Compound; Space group; Case; Functional; Remark; Atomic volume [Å3/atom]; measured
AlGa3TiO8; Cm; at 5 GPa; DFT-r2SCAN; -; 10.5; -
MoVB4; P6/mmm; -; DFT-r2SCAN; -; 8.2; -
Ir4Ga3Ge; P4/mmm; -; DFT (LDA); -; 13.8; -
Sr2Cu2In; Immm; -; DFT-r2SCAN; -; 25.5; -
CsNa2Bi; Pmmn; -; DFT-PBEsol; -; 39.9; -
Ta2Mo2GeSi; P4mm; -; DFT-HSE06; -; 15.8; -
Bi2Te2O7; C2/m; -; PET-MAD-S 1.6+D3(BJ) (machine-learned potential); -; 16.1; -
FeB-type TiSi; Pnma; biaxial ε_∥ = +1.6%, (100) plane; DFT-HSE06; -; 14.8; -
Zn3CdO4; P-43m; -; DFT-PBEsol; -; 12.8; -
HgTlAlSeTe3; P1; -; PET-OMAD-S (machine-learned potential); -; 31.5; -
Y2IrAgC; P4/mmm; -; DFT (LDA); -; 18.4; -
LiZrPtIn; F-43m; biaxial ε_∥ = +1%, (001) plane; DFT-r2SCAN; -; 17.4; -
Ag2In2SeSTe2; P1; -; DFT-r2SCAN; -; 29.9; -
Ba2ZnO3; C2/c; -; rigid-ion Morse (force field); -; 17.5; volume 17.36 Å³/atom (diffraction)
NaInO2; I-42d; -; r2SCAN+D3(BJ); doubtful: it relaxed to a cell whose proportions differ from the given one's by over 8%; 14.8; -
TiZr2Zn3; P4/mmm; -; DFT-r2SCAN; -; 17.3; -
Mg4RhAg; P4/mmm; -; MACE-MPA-0 (machine-learned potential); -; 18.2; -
LaPdAl; P-6m2; -; optB88-vdW; -; 23.6; -
Na3Li5S4; Pm; -; DFT-PBEsol; -; 17.6; -
BeZn4Se2Te3; Cm; -; r2SCAN+rVV10; -; 24.6; -
Si3C; R3m; 5 GPa; vdW-DF2; -; 15.2; -
CdGeP2; P-4m2; -; optB86b-vdW; -; 22.9; CdGeP2 (I-42d): volume 22.15 Å³/atom (diffraction)
TiAg; P-6m2; superlattice with 1/1 periodicity; DFT-r2SCAN; -; 16.9; TiAg (P4/mmm): volume 17.17 Å³/atom (diffraction)
Y2CoRu3P4; C222; +2% biaxial strain in the (001) plane; PET-OMat-S (machine-learned potential); -; 15.7; -
TlAuI2; C2/m; +1% uniaxial strain along [001]; SCAN+rVV10; -; 40.1; -
Ti2N; P-3m1; -; GFN1-xTB (tight binding); -; 12.1; Ti2N (I41/amd): volume 12.58 Å³/atom (diffraction)
Cu2GaAlSe4; I-42m; -; DFT-HSE06; -; 22.0; -
Be5Cu; F-43m; -; TPSS; -; 8.5; -
cubic CeO2; -; -; DFT-PBEsol; -; 13.1; volume 13.20 Å³/atom (diffraction)
Co7Ga; Fm-3m; -; DFT-r2SCAN; -; 11.2; -
Zr2SnPtSe8; P3m1; -; r2SCAN+D3(BJ); -; 24.6; -
Al4TeSeS2; R3m; 4 GPa; rVV10; -; 23.2; -